Calculations on ZrK4Se4 (space group P42/nmc, tetragonal) with DFT-HSE06 yield a theoretical smallest valence-to-conduction band separation at the same k-point of 3.74 eV.
With DFT-HSE06, we obtain for Cd2PbAs4 (space group Pnma) a theoretical smallest valence-to-conduction band separation at the same k-point of 0.21 eV.
With DFT-HSE06, we obtain for ZnCdSeS (space group I212121, orthorhombic) a theoretical smallest valence-to-conduction band separation at the same k-point of 2.16 eV and a theoretical E_g^SOC of 2.07 eV. Experimentally, Cd0.5Zn0.5S0.5Se0.5 (wurtzite, P63mc) has a band gap of 2.45 eV (film, 300 K, optical transmission) and a band gap of 2.43 eV (film, 300 K, optical transmission).
Calculations on BiTeSe (space group C2/m, monoclinic) with DFT-HSE06 yield a theoretical smallest valence-to-conduction band separation at the same k-point of 1.18 eV and a theoretical E_g^SOC of 0.42 eV.
Calculations on Ga2Te5 (digallium pentatelluride) (space group C2/m, monoclinic) with DFT-HSE06 yield a theoretical smallest valence-to-conduction band separation at the same k-point of 1.23 eV and a theoretical E_g^SOC of 0.80 eV. Experiment gives Ga2Te5 (I4/m) a smallest direct gap of 1.36 eV (film, optical absorption corrected for scattering).
With r2SCAN+U, we obtain for Sc2GaVO6 (space group Ibca) a theoretical smallest valence-to-conduction band separation at the same k-point of 1.84 eV.
Calculations on SnNb2O6 (tin niobate) (space group C2/c, monoclinic) with DFT-HSE06 yield a theoretical smallest valence-to-conduction band separation at the same k-point of 2.63 eV.
Calculations on ZnInAlO4 (space group Imma) with DFT-HSE06 yield a theoretical smallest valence-to-conduction band separation at the same k-point of 3.87 eV.
Calculations on SrBaO2 (space group R-3m, rhombohedral) with DFT-HSE06 yield a theoretical smallest valence-to-conduction band separation at the same k-point of 3.98 eV.
Calculations on Ga2BaAs2 (space group P2/m, monoclinic) with DFT-HSE06 yield a theoretical smallest valence-to-conduction band separation at the same k-point of 0.51 eV and a theoretical E_g^SOC of 0.50 eV.
With DFT-HSE06, we obtain for CuAu-ordered Ga2AsP (space group P-4m2, tetragonal) a theoretical smallest valence-to-conduction band separation at the same k-point of 2.00 eV. Experimentally, GaP0.5As0.5 (alloy, F-43m) has a smallest direct gap of 2.04 eV (polycrystal, 1e+17 carriers per cm³, 300 K, electroreflectance).
Calculations on HgAgS (space group P21/c, monoclinic) with DFT-HSE06 yield a theoretical smallest valence-to-conduction band separation at the same k-point of 1.83 eV.